{"compound": "Sc3Pt2", "space_group": "P-3m1", "method": "HSE06", "mean density of states in a window of roughly ±0.2 eV centred on EF [states/eV per atom]": 0.452, "polycrystalline shear modulus in the Voigt-Reuss-Hill approximation [GPa]": 47.30, "Young's modulus (Voigt–Reuss–Hill average) [GPa]": 125.0, "stiffness matrix element C11 [GPa]": 173.1, "stiffness matrix element C12 [GPa]": 83.55, "stiffness matrix element C13 [GPa]": 90.37}
{"compound": "VPt3", "space_group": "Pm-3m", "system": "+2% uniaxial strain along [111]", "experiment": "unstrained VPt3 (phase not stated): ordered moment 1 μB (for V, 1.7 K, atomically ordered)", "method": "r²SCAN", "mean density of states in a window of roughly ±0.2 eV centred on EF [states/eV per atom]": 0.931, "spin polarization ratio near the Fermi energy [%]": 60.06, "maximum site-projected spin moment [μ_B]": 1.742, "strain energy per atom [meV atom⁻¹]": 6.368, "axial stress under uniaxial loading (tensile positive) [GPa]": 6.762}
{"compound": "ordered Ga0.4Al0.6P0.8As0.2", "space_group": "#44", "system": "-1.2% biaxial strain in the (010) plane", "method": "r²SCAN", "strain energy per atom [meV atom⁻¹]": 3.536, "mean biaxial stress (tension positive) [GPa]": -2.284}
{"compound": "ordered YScSe0.5S1.5", "space_group": "#6", "method": "HSE06", "mean density of states in a window of roughly ±0.4 eV centred on EF [states/eV per atom]": 0.262, "frequency of the highest optical mode at Γ in the computed cell [cm-1]": 335.3, "mixing energy relative to YScSe2 and YScS2 in the R3m structure [meV atom⁻¹]": 32.74}
{"compound": "NaAlSe2", "space_group": "#5", "system": "-1.2% uniaxial strain along [010]", "method": "RS-DDH", "calculated smallest valence-to-conduction band gap at the same k-point [eV]": 5.079}
{"compound": "ordered Cd0.5Zn0.5Te0.25S0.75", "space_group": "#8", "method": "TPSSh", "calculated electronic band gap [eV]": 1.12}
{"compound": "Ti2Ni2InSb", "space_group": "I-42d", "method": "PET-OMat-S (machine-learned potential)", "incompressibility [GPa]": 119}
{"compound": "Mg2Pt4Ag2B", "space_group": "I4/mmm", "method": "r²SCAN", "mean atomic volume [Å³/atom]": 15.3}
{"compound": "Cs2AgNbSe4", "space_group": "#70", "method": "LDA", "remark": "doubtful: it includes the strain energy of another functional's geometry", "formation energy from the elements [eV per atom]": -0.94}
{"compound": "BaMgPd2Zn", "space_group": "#119", "method": "r²SCAN", "crystal density [g cm⁻³]": 6.636, "mean distance to the closest neighbouring atom [Å]": 2.792, "a-axis lattice constant [Å]": 4.349, "lattice parameter c [Å]": 11.64, "avg. NN distance at the Ba site (16 neighbors) [Å]": 3.507}
{"compound": "Sc2O3", "space_group": "#60", "system": "on the lattice of In2O3", "experiment": "unstrained Sc2O3 (Ia-3): band gap 6.3 eV", "method": "DD-r2SCANH", "calculated smallest valence-to-conduction band gap at the same k-point [eV]": 6.143}
{"compound": "α′-Ag3In", "space_group": "Pm-3m", "system": "+5.4% shear strain between [110] and [001]", "method": "r²SCAN", "remark": "without LO-TO splitting", "maximum zone-center phonon frequency (no LO-TO splitting) [cm-1]": 154}